DFT results

Task: estimate the r2SCAN result for Zr$_{2}$N$_{2}$O [C2/m] (+3% equibiaxial strain in (100), other strain components zero) (remark: doubtful).
Answer: energy difference ΔE with respect to the unstrained lattice 33.40 meV/atom

Task: estimate the r2SCAN+rVV10 result for C$_{32}$H$_{34}$N$_{2}$O$_{2}$Te$_{2}$ [P$\bar{1}$].
Answer: volume per atom 9.2 Å^3/atom

Task: estimate the r2SCAN result for Ca$_{2}$NiN$_{2}$ [C2/m].
Answer: density of states within about 0.2 eV of the Fermi energy 0.247 states/eV per atom, G$_{Hill}$ 39.38 GPa, modulus of elasticity (Hill average) 101.6 GPa, Voigt-Reuss-Hill Poisson ratio ν$_{VRH}$ 0.289, longitudinal wave velocity of the polycrystalline aggregate 6.006 km/s and polycrystalline shear wave velocity 3.269 km/s

Task: estimate the r2SCAN result for Pt$_{4}$Au$_{2}$InGa [P4/mmm].
Answer: theoretical density 17.38 g cm⁻³, average nearest-neighbor distance 2.753 Å, lattice constant a 2.949 Å and mean bond length between the Au site and its 12 nearest neighbours 2.913 Å

Task: estimate the PET-OMat-S (machine-learned potential) result for Ga3PAs2 [C2/m] (C2/m order with 56% unlike pairs) (remark: doubtful).
Answer: volume per atom 18.8 Å^3/atom

Task: estimate the r2SCAN result for Ag$_{2}$MnGaSe$_{4}$ [C2].
Answer: density of states within about 0.4 eV of the Fermi energy 0.308 states/eV per atom, spin polarisation in the vicinity of the Fermi level 87.52 % and maximum atom-resolved spin moment 4.048 μB

Task: estimate the PBEsol result for Co$_{3}$Mn [P$\bar{6}$m2] (remark: doubtful).
Answer: orbital contribution to the magnetic moment of the most magnetic element 0.043 μB

Q: What does PET-OMAD-S+D3(BJ) (machine-learned potential) give for scheelite-type LuVO$_{4}$ [I4$_{1}$/a] (+0.8% (001) biaxial strain)?
A: The volume per atom is 11.2 Å^3/atom.
Experimentally, unstrained LuVO4 (I41/amd) has a volume of 12.80 Å³/atom (298 K, diffraction).

Task: estimate the HSE06 result for cubic perovskite BaPbO$_{3}$.
Answer: calculated energy gap 0.00 eV

Q: What does PBEsol give for LaRuSnSi [P2$_{1}$/m]?
A: The density of states within about 0.2 eV of the Fermi energy is 0.375 states/eV per atom, the G$_{Hill}$ is 54.47 GPa, the modulus of elasticity (Hill average) is 140.2 GPa, the Voigt-Reuss-Hill Poisson ratio ν$_{VRH}$ is 0.287, the longitudinal wave velocity of the polycrystalline aggregate is 4.904 km/s and the polycrystalline shear wave velocity is 2.681 km/s.

Task: estimate the PBEsol result for ScPS2Se2 [P1] (remark: doubtful).
Answer: ε(0) 14.9

Q: What does PET-MAD-S 1.6 (machine-learned potential) give for AlB$_{2}$N$_{2}$As [P3m1] (remark: without LO-TO splitting)?
A: The maximum zone-center phonon frequency (no LO-TO splitting) is 967 cm⁻¹.

Q: What does SCAN give for HfNiGe$_{2}$ [Pmn2$_{1}$]?
A: The calculated energy gap is 0.00 eV.

Task: estimate the LDA result for ZrPdNiAl [P$\bar{6}$m2].
Answer: density of states within about 0.2 eV of the Fermi energy 0.678 states/eV per atom

Task: estimate the SevenNet-0 (machine-learned potential) result for Co₂RhZnC [P4/mmm].
Answer: volume per atom 11.3 Å^3/atom

Task: estimate the vdW-DF2 result for MgAs2O6 [P-31m].
Answer: bulk modulus B 124 GPa